DFT (PBE) predicts that Ni2Au in C2/m has a formation energy from the elements of 0.15 eV/atom. RPBE gives a film, in (111) orientation, of Ni3Ga (thickness: approx. 8 Å) a N(E) within ~0.2 eV of E_F of 0.951 states/eV per atom, a spin polarization P close to the Fermi level of -44.54 % and a largest local magnetic moment (spin contribution) of 0.299 Bohr magnetons. optB88-vdW gives a 2D sheet of NbWS4 in Cm (2 ML) a work function of 6.08 eV. MACE-MPA-0 (machine-learned potential) gives the (10-10) surface of NiAu in R-3m (4.1 Å film) a surface formation energy of 1.06 J m⁻². r2SCAN meta-GGA gives Ag_Zn in LiZn3 in P63/mmc (dopant: Ag, 16.7%) a N(E) within ~0.4 eV of E_F of 0.257 states/eV per atom. MEAM (force field) predicts that Fe3Co2Ni in Cmmm (remark: doubtful: it relaxed to a cell whose proportions differ from the given one's by over 8%) has a B_0 of 204 GPa. HSEsol predicts that Cu2O in Pn-3m has a theoretical band gap of 2.05 eV. In experiments on it, the band gap is 2.17 eV (cuprite, single crystal, 1.2 K, optical absorption). SevenNet-0 (machine-learned potential) gives ScInAlN3 in P3m1 a formation energy from the elements of -0.86 eV/atom. DFT (PBEsol) gives the AgCuAl2 (110) surface in Pmmm (8.2-Å-thick slab) a N(E) within ~0.2 eV of E_F of 0.333 states/eV per atom. DFT-LDA predicts that ordered CdAl0.5In1.5O4 in R-3m has a theoretical band gap of 1.23 eV. vdW-DF-cx gives CuAg3Br4 in P-43m an electron effective mass m* of 0.19 m₀. DFT (PBE) predicts that the rubidium hexafluorosilicate (110) surface in Fm-3m (6.1-Å-thick slab) has an ionization potential (IP) of 7.90 eV. DFT-LDA gives HfZr2CN2 in Imm2 a N(E) within ~0.2 eV of E_F of 0.283 states/eV per atom. PET-OMat-S (machine-learned potential) predicts that GeC3 in Imm2 has an atomic volume of 8.7 A^3/atom. DFT (PBEsol) predicts that the W5Mo (010) surface in Cmmm (4.5-Å-thick slab) has a work function of 4.67 eV. PET-OMAD-S (machine-learned potential) predicts that Hf3C2N in Immm has a G_H of 172.3 GPa and a Hill-averaged Young's modulus of 417.9 GPa. DFT (PBE) predicts that HfNbO4 in P21/c has an atomic volume of 12.4 A^3/atom. r2SCAN meta-GGA predicts that a film, in (11-20) orientation, of ordered Ba0.5Sr0.5O (~8 Å thick ({110} of the parent cubic lattice), outermost Ba replaced by Ca) has an electron affinity (EA) of 1.10 eV. HSE06@PBE predicts that a sheet of Ga2SeS in P3m1 (3 layers) has a theoretical band gap of 2.13 eV. DFT (PBEsol) predicts that the Y2Si3N4O3 melilite (100) surface (3.8-Å-thick slab) has a ⟨d_NN⟩ of 1.779 angstrom, a z_max − z_min of the slab's atomic positions of 2.252 angstrom and a minimum nearest-neighbour distance of 1.639 angstrom. SCAN gives the magnesium acetylide (001) surface in I4/mmm (14.1-Å-thick slab) an electron affinity (EA) of 4.57 eV. DFT (PBEsol) gives thortveitite-type indium disilicate a minimum nearest-neighbour distance of 1.620 angstrom. DFT (PBEsol) predicts that Mg_Al in strontium aluminum tantalate in C2/m (sublattice concentration 1/4) (remark: doubtful) has a total magnetic moment per cell of 0.365 Bohr magnetons and a largest local magnetic moment (spin contribution) of 0.019 Bohr magnetons. DFT (PBEsol) predicts that the (11-20) surface of LiInTe2 in P3m1 (4.5 Å film) has a surface formation energy of 0.23 J m⁻². SevenNet-l3i5 (machine-learned potential) predicts that the LaIn3 (111) surface in Pm-3m (5.4-Å-thick slab) has a surface formation energy of 0.48 J m⁻². r2SCAN meta-GGA predicts that YScInN3 in I4mm has a formation energy from the elements of -1.34 eV/atom. DFT (PBE) gives the dinickel silicide (110) surface in Fm-3m (13.2-Å-thick slab) a N(E) within ~0.2 eV of E_F of 0.575 states/eV per atom. optB88-vdW gives InSbTe3 in R3m a formation energy from the elements of -0.25 eV/atom. DFT (PBE) predicts that Sb substituting for Ge in GeSi3O8 in Immm (1 in 4) has a total magnetic moment per cell of 0.926 Bohr magnetons and a largest local magnetic moment (spin contribution) of 0.158 Bohr magnetons. TPSS predicts that Y3BiO4Se2 in Amm2 (remark: doubtful: it includes the strain energy of another functional's geometry) has a formation energy from the elements of -2.66 eV/atom. PW91 gives a film, in (11-20) orientation, of MgLu (about 10 Å thick, with scandium in place of the outermost lutetium) a N(E) within ~0.2 eV of E_F of 1.577 states/eV per atom. HSE06 hybrid DFT predicts that the (001) surface of TiPtSi in Pnma (18.3 Å film) has a work function of 4.35 eV.